Relaxed structures from a DFT study of Zn on Si's site in Si (Fd-3m)

They can include metastable forms and reference structures, such as a clean host or a free molecule. Learned potentials proposed many of the starting structures, and made any amorphous part.

A periodic cell (Si53Zn, charge -2), relaxed in r2SCAN:
54
Lattice="8.1665 -8.1665 0 8.1665 0 8.1665 0 -8.1665 8.1665" pbc="T T T"
Si 7.497 -6.13 2.006
Si 4.764 -3.403 2.037
Si 2.036 -0.669 2.005
Si 8.89 -10.196 3.387
Si 6.139 -7.441 3.389
Si 3.401 -4.762 3.423
Si 7.493 -8.842 4.725
Si 10.206 -6.128 4.729
Si 4.759 -6.145 4.768
Si 2.02 -3.404 4.771
Si 7.505 -3.4 4.768
Si 4.767 -0.659 4.769
Si 8.882 -12.947 6.143
Si 6.133 -10.199 6.112
Si 11.58 -10.218 6.129
Si 3.388 -7.452 6.142
Si 8.846 -7.485 6.115
Si 6.114 -4.755 6.127
Si 7.483 -11.582 7.469
Si 4.75 -8.851 7.471
Si 10.209 -8.847 7.478
Si 2.001 -6.167 7.516
Si 7.485 -6.122 7.48
Si 12.944 -6.118 7.472
Si 4.764 -3.404 7.514
Si 10.215 -3.388 7.471
Si 7.528 -0.638 7.507
Si 11.546 -12.953 8.806
Si 8.844 -10.217 8.846
Si 14.315 -10.182 8.801
Si 6.115 -7.489 8.846
Si 11.579 -7.483 8.846
Si 8.851 -4.753 8.846
Zn 8.846 -15.652 8.88
Si 6.123 -12.926 8.875
Si 3.407 -10.211 8.876
Si 10.205 -11.593 10.199
Si 7.486 -8.847 10.207
Si 12.96 -8.84 10.196
Si 4.739 -6.127 10.198
Si 10.21 -6.124 10.207
Si 7.49 -3.374 10.195
Si 14.297 -12.932 11.548
Si 11.569 -10.201 11.548
Si 11.559 -15.693 11.557
Si 8.807 -12.94 11.559
Si 6.123 -10.208 11.587
Si 8.848 -7.486 11.586
Si 12.933 -11.566 12.909
Si 10.218 -8.854 12.94
Si 7.48 -6.117 12.94
Si 14.305 -15.683 14.307
Si 11.566 -12.934 14.278
Si 8.816 -10.195 14.305

A periodic cell (Si53Zn), relaxed in r2SCAN with forces of up to 0.16 eV/Å left:
54
Lattice="8.1665 -8.1665 0 8.1665 0 8.1665 0 -8.1665 8.1665" pbc="T T T"
Si 4.762 -3.403 2.036
Si 7.512 -6.15 2.123
Si 2.021 -0.652 2.118
Si 8.841 -10.21 3.404
Si 6.118 -7.491 3.408
Si 3.398 -4.767 3.387
Si 7.48 -8.854 4.778
Si 4.757 -6.127 4.763
Si 10.218 -6.113 4.783
Si 2.039 -3.41 4.763
Si 7.485 -3.395 4.763
Si 4.769 -0.681 4.762
Si 8.879 -12.943 6.116
Si 6.119 -10.215 6.136
Si 11.576 -10.217 6.112
Si 3.391 -7.454 6.113
Si 8.848 -7.486 6.123
Si 6.114 -4.755 6.113
Si 7.506 -11.583 7.478
Si 10.215 -8.852 7.478
Si 4.754 -8.826 7.476
Si 2.035 -6.137 7.507
Si 7.481 -6.118 7.476
Si 12.946 -6.143 7.479
Si 4.763 -3.402 7.501
Si 10.191 -3.386 7.48
Si 7.494 -0.668 7.502
Zn 8.839 -15.647 8.786
Si 6.166 -12.97 8.83
Si 11.564 -12.937 8.804
Si 3.365 -10.164 8.827
Si 8.856 -10.213 8.844
Si 14.299 -10.2 8.801
Si 6.12 -7.476 8.843
Si 11.575 -7.493 8.844
Si 8.84 -4.758 8.843
Si 10.222 -11.579 10.197
Si 12.945 -8.857 10.196
Si 7.49 -8.842 10.193
Si 4.755 -6.111 10.198
Si 10.204 -6.129 10.195
Si 7.477 -3.388 10.195
Si 11.577 -15.642 11.574
Si 8.857 -12.923 11.574
Si 14.298 -12.93 11.56
Si 6.127 -10.205 11.55
Si 11.57 -10.204 11.56
Si 8.846 -7.486 11.566
Si 12.933 -11.568 12.924
Si 10.209 -8.845 12.934
Si 7.488 -6.125 12.935
Si 14.3 -15.684 14.275
Si 11.581 -12.92 14.305
Si 8.818 -10.198 14.277

A periodic cell (Si53Zn, charge -1, atomic moments summing to 0.5 μB), relaxed in r2SCAN with forces of up to 0.18 eV/Å left:
54
Lattice="8.1665 -8.1665 0 8.1665 0 8.1665 0 -8.1665 8.1665" pbc="T T T"
Si 4.766 -3.398 2.027
Si 7.514 -6.135 2.062
Si 2.032 -0.651 2.057
Si 8.868 -10.198 3.388
Si 6.133 -7.462 3.392
Si 3.404 -4.758 3.4
Si 7.491 -8.842 4.745
Si 4.763 -6.131 4.757
Si 10.215 -6.117 4.753
Si 2.031 -3.401 4.759
Si 7.499 -3.393 4.759
Si 4.771 -0.665 4.759
Si 8.88 -12.939 6.12
Si 6.132 -10.204 6.117
Si 11.582 -10.214 6.114
Si 3.396 -7.45 6.118
Si 8.851 -7.481 6.116
Si 6.117 -4.75 6.115
Si 7.5 -11.576 7.469
Si 4.758 -8.834 7.465
Si 10.217 -8.846 7.472
Si 2.03 -6.142 7.495
Si 7.486 -6.115 7.471
Si 12.949 -6.127 7.468
Si 4.768 -3.397 7.502
Si 10.206 -3.385 7.467
Si 7.518 -0.648 7.494
Zn 8.848 -15.638 8.817
Si 6.149 -12.944 8.844
Si 11.56 -12.939 8.801
Si 3.388 -10.182 8.841
Si 8.854 -10.209 8.841
Si 14.314 -10.185 8.792
Si 6.123 -7.478 8.839
Si 11.581 -7.484 8.84
Si 8.849 -4.752 8.839
Si 10.218 -11.581 10.191
Si 7.49 -8.842 10.195
Si 12.959 -8.844 10.188
Si 4.752 -6.115 10.191
Si 10.211 -6.121 10.194
Si 7.487 -3.376 10.187
Si 14.302 -12.927 11.547
Si 11.574 -10.197 11.546
Si 11.573 -15.659 11.562
Si 8.84 -12.925 11.564
Si 6.127 -10.204 11.564
Si 8.851 -7.482 11.567
Si 12.938 -11.562 12.908
Si 10.216 -8.845 12.928
Si 7.488 -6.118 12.929
Si 14.307 -15.678 14.284
Si 11.579 -12.922 14.284
Si 8.822 -10.193 14.284

A periodic cell (Si53Zn, charge +1, atomic moments summing to 0.5 μB), relaxed in r2SCAN with forces of up to 0.14 eV/Å left:
54
Lattice="8.1665 -8.1665 0 8.1665 0 8.1665 0 -8.1665 8.1665" pbc="T T T"
Si 7.446 -6.103 2.098
Si 4.763 -3.402 2.055
Si 2.067 -0.716 2.097
Si 8.833 -10.216 3.392
Si 6.115 -7.499 3.393
Si 3.396 -4.77 3.391
Si 7.487 -8.847 4.763
Si 4.761 -6.123 4.764
Si 10.209 -6.123 4.764
Si 2.044 -3.41 4.767
Si 7.481 -3.394 4.769
Si 4.769 -0.684 4.767
Si 8.87 -12.938 6.128
Si 6.126 -10.207 6.118
Si 11.568 -10.207 6.114
Si 3.398 -7.459 6.125
Si 8.847 -7.486 6.113
Si 6.126 -4.764 6.114
Si 7.504 -11.563 7.476
Si 4.772 -8.828 7.474
Si 10.208 -8.844 7.477
Si 2.074 -6.099 7.517
Si 7.489 -6.124 7.477
Si 12.923 -6.137 7.478
Si 4.763 -3.404 7.482
Si 10.197 -3.409 7.479
Si 7.444 -0.715 7.521
Zn 8.856 -15.641 8.783
Si 6.133 -12.935 8.804
Si 11.583 -12.916 8.829
Si 3.399 -10.197 8.804
Si 8.852 -10.203 8.842
Si 14.272 -10.227 8.837
Si 6.13 -7.479 8.842
Si 11.565 -7.49 8.844
Si 8.843 -4.767 8.843
Si 10.219 -11.56 10.198
Si 12.92 -8.855 10.203
Si 7.496 -8.837 10.2
Si 4.774 -6.114 10.198
Si 10.202 -6.131 10.202
Si 7.478 -3.412 10.202
Si 11.575 -15.636 11.552
Si 8.865 -12.926 11.552
Si 14.296 -12.935 11.575
Si 6.134 -10.198 11.554
Si 11.564 -10.204 11.576
Si 8.848 -7.485 11.573
Si 12.932 -11.568 12.929
Si 10.209 -8.834 12.944
Si 7.497 -6.126 12.945
Si 14.301 -15.662 14.292
Si 11.571 -12.929 14.283
Si 8.842 -10.194 14.294

A periodic cell (Si53Zn, atomic moments summing to 0.9 μB), relaxed in r2SCAN with forces of up to 0.16 eV/Å left:
54
Lattice="8.1665 -8.1665 0 8.1665 0 8.1665 0 -8.1665 8.1665" pbc="T T T"
Si 7.458 -6.097 2.063
Si 4.77 -3.392 2.051
Si 2.069 -0.708 2.063
Si 8.853 -10.204 3.399
Si 6.126 -7.474 3.398
Si 3.406 -4.756 3.41
Si 7.495 -8.835 4.754
Si 4.767 -6.12 4.77
Si 10.211 -6.119 4.751
Si 2.043 -3.396 4.771
Si 7.493 -3.388 4.773
Si 4.775 -0.667 4.772
Si 8.881 -12.927 6.148
Si 6.136 -10.196 6.121
Si 11.575 -10.197 6.126
Si 8.853 -7.477 6.122
Si 3.404 -7.447 6.147
Si 6.131 -4.756 6.127
Si 7.504 -11.555 7.481
Si 4.777 -8.828 7.479
Si 10.214 -8.835 7.484
Si 2.073 -6.095 7.527
Si 7.494 -6.117 7.485
Si 12.93 -6.12 7.482
Si 4.77 -3.393 7.487
Si 10.209 -3.401 7.484
Si 7.461 -0.699 7.535
Zn 8.869 -15.633 8.823
Si 6.127 -12.913 8.831
Si 11.59 -12.907 8.84
Si 3.417 -10.204 8.828
Si 14.282 -10.217 8.848
Si 8.856 -10.195 8.855
Si 6.134 -7.475 8.854
Si 11.573 -7.478 8.854
Si 8.852 -4.759 8.855
Si 10.226 -11.554 10.207
Si 7.5 -8.83 10.213
Si 12.932 -8.843 10.21
Si 4.775 -6.108 10.207
Si 10.212 -6.12 10.213
Si 7.486 -3.401 10.211
Si 11.578 -15.643 11.558
Si 8.856 -12.918 11.559
Si 14.304 -12.931 11.586
Si 6.137 -10.193 11.574
Si 11.569 -10.191 11.587
Si 8.855 -7.474 11.589
Si 12.937 -11.56 12.931
Si 10.216 -8.826 12.957
Si 7.503 -6.116 12.959
Si 14.308 -15.656 14.314
Si 11.571 -12.925 14.284
Si 8.844 -10.187 14.315

A periodic cell (Si127Zn, atomic moments summing to 0.9 μB), relaxed in r2SCAN:
128
Lattice="10.8887 -10.8887 0 10.8887 0 10.8887 0 -10.8887 10.8887" pbc="T T T"
Si 7.484 -6.122 2.042
Si 4.767 -3.404 2.042
Si 10.171 -8.83 2.059
Si 2.062 -0.715 2.059
Si 11.565 -12.934 3.393
Si 8.841 -10.212 3.395
Si 6.124 -7.486 3.399
Si 3.402 -4.764 3.398
Si 10.208 -11.569 4.758
Si 7.481 -8.848 4.762
Si 12.929 -8.849 4.756
Si 4.762 -6.127 4.764
Si 10.21 -6.123 4.757
Si 2.04 -3.407 4.761
Si 7.49 -3.398 4.763
Si 4.766 -0.678 4.757
Si 11.573 -15.652 6.123
Si 8.848 -12.929 6.123
Si 14.291 -12.928 6.114
Si 6.125 -10.203 6.123
Si 11.568 -10.209 6.118
Si 3.402 -7.486 6.128
Si 8.848 -7.486 6.114
Si 6.127 -4.762 6.118
Si 10.21 -14.292 7.48
Si 7.485 -11.567 7.48
Si 12.931 -11.569 7.479
Si 4.77 -8.847 7.484
Si 10.208 -8.846 7.479
Si 15.652 -8.847 7.48
Si 2.042 -6.12 7.485
Si 7.487 -6.125 7.481
Si 12.93 -6.125 7.48
Si 4.763 -3.401 7.481
Si 10.209 -3.402 7.489
Si 7.485 -0.679 7.488
Si 8.85 -15.651 8.845
Si 14.293 -15.65 8.846
Si 6.127 -12.927 8.845
Si 11.57 -12.929 8.842
Si 17.014 -12.93 8.846
Si 8.848 -10.207 8.842
Si 14.29 -10.208 8.842
Si 6.127 -7.484 8.846
Si 11.569 -7.486 8.842
Si 8.847 -4.764 8.846
Si 11.594 -18.375 8.857
Si 3.405 -10.182 8.855
Si 10.218 -17.012 10.203
Si 7.49 -14.288 10.206
Si 12.931 -14.287 10.204
Si 4.767 -11.559 10.202
Si 10.209 -11.568 10.204
Si 15.65 -11.569 10.204
Si 18.37 -8.851 10.205
Si 2.079 -8.813 10.232
Si 7.49 -8.846 10.204
Si 12.931 -8.846 10.203
Si 4.782 -6.107 10.207
Si 10.209 -6.127 10.204
Si 15.65 -6.126 10.206
Si 7.469 -3.419 10.207
Si 12.926 -3.406 10.205
Si 10.163 -0.722 10.239
Zn 11.579 -21.087 11.517
Si 8.846 -18.372 11.555
Si 14.319 -18.348 11.552
Si 6.126 -15.652 11.558
Si 17.013 -15.652 11.565
Si 11.572 -15.649 11.568
Si 19.706 -12.959 11.564
Si 3.406 -12.931 11.555
Si 8.85 -12.927 11.57
Si 14.292 -12.929 11.569
Si 6.128 -10.204 11.568
Si 11.57 -10.207 11.567
Si 17.01 -10.211 11.569
Si 8.848 -7.485 11.569
Si 14.29 -7.487 11.569
Si 11.566 -4.766 11.569
Si 12.941 -17.009 12.921
Si 10.213 -14.287 12.927
Si 15.653 -14.292 12.927
Si 7.49 -11.564 12.927
Si 12.931 -11.567 12.93
Si 18.366 -11.578 12.928
Si 4.769 -8.836 12.921
Si 10.21 -8.846 12.93
Si 15.651 -8.848 12.928
Si 7.485 -6.124 12.927
Si 12.928 -6.126 12.928
Si 10.2 -3.41 12.927
Si 14.289 -21.091 14.273
Si 11.575 -18.379 14.271
Si 17.018 -18.374 14.293
Si 19.734 -15.659 14.295
Si 8.85 -15.649 14.286
Si 14.292 -15.649 14.293
Si 6.128 -12.926 14.286
Si 11.57 -12.927 14.294
Si 17.006 -12.931 14.295
Si 8.85 -10.207 14.294
Si 14.291 -10.207 14.294
Si 11.57 -7.486 14.294
Si 15.653 -17.013 15.651
Si 12.931 -14.287 15.656
Si 18.375 -14.291 15.651
Si 10.213 -11.564 15.656
Si 15.65 -11.567 15.658
Si 7.49 -8.847 15.656
Si 12.93 -8.848 15.655
Si 10.21 -6.127 15.658
Si 17.014 -21.097 17.011
Si 14.29 -18.376 17.009
Si 19.742 -18.38 17.024
Si 11.57 -15.652 17.011
Si 17.014 -15.652 17.013
Si 8.851 -12.926 17.017
Si 14.286 -12.924 17.024
Si 11.571 -10.206 17.023
Si 18.376 -17.013 18.375
Si 15.653 -14.29 18.375
Si 12.929 -11.559 18.395
Si 10.218 -8.849 18.395
Si 19.742 -21.108 19.75
Si 17.012 -18.375 19.732
Si 14.29 -15.654 19.732
Si 11.559 -12.922 19.752

A periodic cell (Si127Zn, charge -1, atomic moments summing to 0.5 μB), relaxed in r2SCAN:
128
Lattice="10.8887 -10.8887 0 10.8887 0 10.8887 0 -10.8887 10.8887" pbc="T T T"
Si 7.499 -6.137 2.037
Si 4.753 -3.39 2.036
Si 10.232 -8.867 2.086
Si 2.027 -0.657 2.086
Si 11.58 -12.929 3.408
Si 8.847 -10.197 3.41
Si 6.127 -7.489 3.398
Si 3.4 -4.761 3.397
Si 10.204 -11.573 4.764
Si 7.482 -8.85 4.768
Si 12.938 -8.84 4.768
Si 4.763 -6.126 4.758
Si 10.213 -6.118 4.768
Si 2.039 -3.407 4.767
Si 7.488 -3.401 4.758
Si 4.771 -0.675 4.769
Si 11.577 -15.652 6.123
Si 8.848 -12.93 6.131
Si 14.294 -12.93 6.122
Si 6.127 -10.2 6.123
Si 11.57 -10.208 6.118
Si 3.401 -7.488 6.119
Si 8.847 -7.484 6.122
Si 6.125 -4.763 6.12
Si 10.21 -14.298 7.485
Si 7.48 -11.568 7.485
Si 12.931 -11.567 7.482
Si 4.768 -8.851 7.476
Si 10.211 -8.847 7.483
Si 15.661 -8.845 7.486
Si 2.039 -6.123 7.477
Si 7.487 -6.124 7.488
Si 12.933 -6.117 7.486
Si 4.765 -3.402 7.488
Si 10.213 -3.405 7.475
Si 7.483 -0.676 7.475
Si 11.602 -18.378 8.839
Si 14.292 -15.655 8.845
Si 11.571 -12.931 8.844
Si 17.018 -12.929 8.846
Si 3.403 -10.176 8.837
Si 8.847 -10.207 8.844
Si 14.295 -10.208 8.844
Si 6.122 -7.486 8.845
Si 11.57 -7.483 8.845
Si 8.849 -4.76 8.845
Si 8.854 -15.66 8.852
Si 6.119 -12.925 8.852
Si 10.222 -17.032 10.203
Si 7.487 -14.292 10.205
Si 12.93 -14.293 10.208
Si 4.747 -11.556 10.201
Si 10.209 -11.569 10.205
Si 15.656 -11.566 10.208
Si 18.394 -8.859 10.202
Si 2.046 -8.848 10.208
Si 7.485 -8.848 10.208
Si 12.933 -8.845 10.205
Si 4.769 -6.121 10.212
Si 10.212 -6.121 10.208
Si 15.656 -6.122 10.205
Si 7.482 -3.407 10.212
Si 12.919 -3.383 10.202
Si 10.208 -0.68 10.205
Zn 11.568 -21.096 11.518
Si 14.293 -18.374 11.534
Si 19.737 -12.929 11.531
Si 8.881 -18.407 11.575
Si 6.127 -15.652 11.568
Si 11.574 -15.663 11.568
Si 17.014 -15.653 11.553
Si 3.372 -12.897 11.573
Si 8.847 -12.931 11.569
Si 14.296 -12.932 11.569
Si 6.114 -10.204 11.568
Si 11.571 -10.208 11.567
Si 17.028 -10.213 11.568
Si 8.846 -7.482 11.568
Si 14.294 -7.483 11.568
Si 11.565 -4.749 11.568
Si 12.937 -17.029 12.923
Si 10.214 -14.294 12.922
Si 15.66 -14.296 12.927
Si 7.483 -11.564 12.922
Si 12.933 -11.569 12.927
Si 18.395 -11.574 12.924
Si 15.658 -8.851 12.92
Si 4.75 -8.84 12.923
Si 10.209 -8.845 12.927
Si 7.483 -6.118 12.927
Si 12.927 -6.119 12.92
Si 10.204 -3.382 12.923
Si 14.296 -21.102 14.3
Si 11.563 -18.372 14.299
Si 17.012 -18.377 14.284
Si 8.851 -15.654 14.286
Si 14.289 -15.656 14.284
Si 19.742 -15.647 14.284
Si 6.124 -12.926 14.286
Si 11.57 -12.932 14.289
Si 17.02 -12.925 14.284
Si 8.846 -10.208 14.289
Si 14.296 -10.207 14.288
Si 11.571 -7.482 14.288
Si 15.654 -17.013 15.648
Si 18.379 -14.288 15.648
Si 10.214 -11.564 15.649
Si 12.927 -8.851 15.647
Si 12.932 -14.293 15.651
Si 15.658 -11.568 15.651
Si 7.485 -8.846 15.651
Si 10.21 -6.121 15.651
Si 17.014 -21.101 17.011
Si 14.296 -18.371 17.02
Si 19.742 -18.378 17.014
Si 11.566 -15.653 17.011
Si 17.016 -15.651 17.009
Si 8.849 -12.929 17.006
Si 14.289 -12.925 17.014
Si 11.571 -10.208 17.02
Si 18.378 -17.013 18.372
Si 15.654 -14.289 18.372
Si 12.93 -11.567 18.387
Si 10.211 -8.848 18.387
Si 19.737 -21.128 19.725
Si 17.024 -18.377 19.741
Si 14.29 -15.642 19.741
Si 11.538 -12.929 19.725

A periodic cell (Si127Zn, charge -2), relaxed in r2SCAN:
128
Lattice="10.8887 -10.8887 0 10.8887 0 10.8887 0 -10.8887 10.8887" pbc="T T T"
Si 10.224 -8.862 2.028
Si 7.488 -6.125 2.024
Si 4.764 -3.401 2.024
Si 2.026 -0.664 2.026
Si 11.6 -12.921 3.391
Si 8.855 -10.176 3.392
Si 6.136 -7.48 3.406
Si 3.408 -4.753 3.406
Si 10.214 -11.563 4.742
Si 12.926 -8.851 4.742
Si 7.486 -8.86 4.765
Si 4.762 -6.127 4.762
Si 10.224 -6.123 4.765
Si 2.028 -3.402 4.764
Si 7.489 -3.4 4.762
Si 4.765 -0.665 4.764
Si 11.575 -15.652 6.123
Si 8.856 -12.922 6.114
Si 14.296 -12.934 6.116
Si 6.125 -10.204 6.123
Si 11.57 -10.207 6.118
Si 3.407 -7.482 6.134
Si 8.844 -7.481 6.117
Si 6.126 -4.763 6.123
Si 10.207 -14.291 7.482
Si 7.487 -11.571 7.482
Si 12.934 -11.571 7.479
Si 4.765 -8.863 7.485
Si 10.207 -8.844 7.479
Si 15.654 -8.844 7.482
Si 2.026 -6.125 7.486
Si 7.487 -6.125 7.488
Si 12.934 -6.124 7.482
Si 4.764 -3.402 7.487
Si 10.225 -3.403 7.485
Si 7.487 -0.664 7.485
Si 14.294 -15.66 8.843
Si 11.573 -12.931 8.844
Si 17.022 -12.932 8.843
Si 8.847 -10.205 8.844
Si 14.294 -10.21 8.844
Si 6.117 -7.483 8.843
Si 11.568 -7.484 8.844
Si 8.845 -4.755 8.843
Si 11.6 -18.385 8.857
Si 8.855 -15.658 8.851
Si 6.12 -12.923 8.85
Si 3.393 -10.178 8.856
Si 10.211 -17.031 10.21
Si 7.484 -14.294 10.203
Si 12.932 -14.298 10.205
Si 4.747 -11.567 10.209
Si 10.207 -11.571 10.205
Si 15.66 -11.569 10.206
Si 2.027 -8.864 10.225
Si 7.48 -8.847 10.205
Si 12.934 -8.844 10.204
Si 18.395 -8.849 10.21
Si 4.767 -6.122 10.222
Si 10.209 -6.118 10.205
Si 15.657 -6.121 10.203
Si 7.484 -3.404 10.221
Si 12.929 -3.384 10.21
Si 10.226 -0.665 10.225
Si 14.284 -18.382 11.537
Si 19.745 -12.922 11.537
Zn 11.569 -21.096 11.574
Si 8.86 -18.385 11.599
Si 6.126 -15.652 11.575
Si 11.566 -15.657 11.569
Si 17.014 -15.652 11.566
Si 3.392 -12.918 11.598
Si 8.845 -12.932 11.568
Si 14.292 -12.93 11.564
Si 6.12 -10.211 11.569
Si 11.57 -10.208 11.566
Si 17.019 -10.203 11.568
Si 8.848 -7.485 11.564
Si 14.295 -7.482 11.568
Si 11.574 -4.759 11.568
Si 12.926 -17.031 12.924
Si 10.204 -14.296 12.933
Si 15.653 -14.29 12.931
Si 7.482 -11.574 12.933
Si 12.932 -11.57 12.93
Si 18.394 -11.563 12.923
Si 4.746 -8.851 12.924
Si 10.208 -8.846 12.93
Si 15.658 -8.841 12.933
Si 7.487 -6.125 12.931
Si 12.937 -6.119 12.933
Si 10.215 -3.384 12.923
Si 14.283 -21.127 14.28
Si 11.539 -18.382 14.28
Si 17.008 -18.382 14.281
Si 8.844 -15.662 14.295
Si 14.285 -15.659 14.281
Si 19.745 -15.645 14.281
Si 6.116 -12.934 14.295
Si 11.567 -12.931 14.291
Si 17.022 -12.922 14.281
Si 8.847 -10.21 14.291
Si 14.293 -10.204 14.29
Si 11.573 -7.485 14.29
Si 15.651 -17.015 15.647
Si 18.378 -14.289 15.648
Si 12.934 -14.292 15.651
Si 10.206 -11.572 15.657
Si 15.654 -11.571 15.651
Si 7.486 -8.844 15.651
Si 12.934 -8.843 15.658
Si 10.208 -6.123 15.652
Si 17.014 -21.101 17.012
Si 14.285 -18.382 17.003
Si 19.744 -18.381 17.017
Si 11.566 -15.651 17.012
Si 17.015 -15.652 17.009
Si 8.845 -12.933 17.023
Si 14.285 -12.922 17.017
Si 11.57 -10.208 17.016
Si 18.377 -17.015 18.373
Si 15.652 -14.29 18.373
Si 12.928 -11.565 18.391
Si 10.213 -8.85 18.391
Si 19.749 -21.127 19.745
Si 17.022 -18.381 19.74
Si 14.285 -15.645 19.74
Si 11.54 -12.919 19.744

A periodic cell (Si53Zn, charge +1, net moment 1 μB), relaxed in HSE06 with forces of up to 0.12 eV/Å left:
54
Lattice="8.1665 -8.1665 0 8.1665 0 8.1665 0 -8.1665 8.1665" pbc="T T T"
Si 4.766 -3.4 2.056
Si 7.409 -6.077 2.157
Si 2.097 -0.753 2.158
Si 8.813 -10.228 3.409
Si 6.1 -7.518 3.412
Si 3.396 -4.769 3.389
Si 7.483 -8.85 4.775
Si 4.761 -6.116 4.759
Si 10.21 -6.123 4.773
Si 2.05 -3.407 4.761
Si 7.478 -3.394 4.764
Si 4.769 -0.687 4.762
Si 8.871 -12.932 6.12
Si 6.122 -10.212 6.129
Si 11.57 -10.208 6.116
Si 3.405 -7.458 6.117
Si 8.846 -7.486 6.123
Si 6.125 -4.762 6.116
Si 7.513 -11.562 7.47
Si 4.774 -8.82 7.468
Si 10.21 -8.847 7.473
Si 2.104 -6.071 7.482
Si 7.486 -6.121 7.474
Si 12.919 -6.143 7.473
Si 4.765 -3.401 7.477
Si 10.19 -3.411 7.474
Si 7.411 -0.747 7.492
Zn 8.866 -15.632 8.739
Si 6.139 -12.942 8.786
Si 11.59 -12.91 8.831
Si 3.393 -10.191 8.786
Si 8.853 -10.201 8.846
Si 14.263 -10.235 8.849
Si 6.133 -7.479 8.845
Si 11.562 -7.492 8.846
Si 8.841 -4.769 8.847
Si 10.224 -11.557 10.19
Si 12.913 -8.859 10.199
Si 7.497 -8.836 10.197
Si 4.778 -6.108 10.19
Si 10.201 -6.131 10.198
Si 7.473 -3.418 10.198
Si 11.585 -15.618 11.564
Si 8.882 -12.919 11.562
Si 14.295 -12.937 11.582
Si 6.136 -10.196 11.555
Si 11.561 -10.206 11.581
Si 8.848 -7.484 11.575
Si 12.932 -11.568 12.927
Si 10.211 -8.832 12.939
Si 7.499 -6.125 12.939
Si 14.298 -15.656 14.287
Si 11.572 -12.927 14.291
Si 8.847 -10.197 14.289

A periodic cell (Si53Zn, net moment 2 μB), relaxed in HSE06 with forces of up to 0.13 eV/Å left:
54
Lattice="8.1665 -8.1665 0 8.1665 0 8.1665 0 -8.1665 8.1665" pbc="T T T"
Si 4.764 -3.401 2.05
Si 7.426 -6.086 2.081
Si 2.084 -0.737 2.081
Si 8.836 -10.22 3.4
Si 6.11 -7.495 3.401
Si 3.399 -4.767 3.401
Si 7.488 -8.844 4.752
Si 4.764 -6.122 4.759
Si 10.206 -6.127 4.752
Si 2.045 -3.404 4.76
Si 7.482 -3.4 4.762
Si 4.765 -0.683 4.761
Si 8.869 -12.929 6.132
Si 6.127 -10.206 6.116
Si 11.568 -10.206 6.122
Si 3.407 -7.461 6.131
Si 8.847 -7.486 6.12
Si 6.126 -4.764 6.123
Si 7.499 -11.559 7.47
Si 4.775 -8.834 7.469
Si 10.208 -8.845 7.476
Si 2.087 -6.085 7.496
Si 7.488 -6.125 7.476
Si 12.918 -6.13 7.473
Si 4.764 -3.402 7.475
Si 10.203 -3.414 7.474
Si 7.431 -0.731 7.503
Zn 8.86 -15.639 8.798
Si 6.116 -12.918 8.813
Si 11.588 -12.911 8.835
Si 3.415 -10.215 8.812
Si 8.849 -10.201 8.847
Si 14.267 -10.233 8.848
Si 6.132 -7.483 8.847
Si 11.563 -7.486 8.848
Si 8.846 -4.77 8.847
Si 10.22 -11.558 10.194
Si 12.919 -8.854 10.199
Si 7.494 -8.839 10.203
Si 4.774 -6.113 10.194
Si 10.204 -6.128 10.204
Si 7.479 -3.414 10.199
Si 11.578 -15.639 11.558
Si 8.861 -12.923 11.556
Si 14.297 -12.938 11.58
Si 6.132 -10.201 11.566
Si 11.562 -10.202 11.58
Si 8.848 -7.484 11.58
Si 12.933 -11.567 12.921
Si 10.21 -8.835 12.943
Si 7.497 -6.124 12.943
Si 14.294 -15.658 14.299
Si 11.569 -12.931 14.279
Si 8.844 -10.203 14.301

A periodic cell (Si53Zn, charge -1, net moment 1 μB), relaxed in HSE06 with forces of up to 0.11 eV/Å left:
54
Lattice="8.1665 -8.1665 0 8.1665 0 8.1665 0 -8.1665 8.1665" pbc="T T T"
Si 4.767 -3.397 2.029
Si 7.5 -6.127 2.091
Si 2.042 -0.665 2.09
Si 8.856 -10.207 3.404
Si 6.122 -7.474 3.404
Si 3.404 -4.762 3.393
Si 7.488 -8.842 4.756
Si 4.764 -6.124 4.755
Si 10.219 -6.113 4.758
Si 2.043 -3.402 4.754
Si 7.492 -3.393 4.756
Si 4.771 -0.673 4.756
Si 8.88 -12.932 6.113
Si 6.127 -10.206 6.121
Si 11.576 -10.209 6.118
Si 3.401 -7.453 6.113
Si 8.854 -7.479 6.119
Si 6.123 -4.755 6.118
Si 7.502 -11.574 7.465
Si 4.761 -8.83 7.463
Si 10.215 -8.843 7.475
Si 2.043 -6.128 7.478
Si 7.488 -6.118 7.473
Si 12.948 -6.129 7.466
Si 4.769 -3.397 7.489
Si 10.203 -3.385 7.465
Si 7.495 -0.669 7.474
Zn 8.847 -15.645 8.805
Si 6.152 -12.946 8.837
Si 11.567 -12.932 8.801
Si 3.387 -10.179 8.834
Si 8.853 -10.209 8.841
Si 14.304 -10.194 8.801
Si 6.124 -7.479 8.84
Si 11.579 -7.48 8.839
Si 8.851 -4.754 8.838
Si 10.222 -11.576 10.188
Si 7.494 -8.84 10.192
Si 12.949 -8.845 10.185
Si 4.758 -6.111 10.187
Si 10.21 -6.122 10.192
Si 7.488 -3.383 10.184
Si 11.583 -15.649 11.572
Si 8.849 -12.916 11.572
Si 14.301 -12.924 11.552
Si 6.131 -10.201 11.559
Si 11.575 -10.199 11.552
Si 8.851 -7.481 11.566
Si 12.937 -11.563 12.91
Si 10.217 -8.842 12.923
Si 7.49 -6.116 12.924
Si 14.301 -15.674 14.276
Si 11.581 -12.919 14.291
Si 8.826 -10.197 14.276
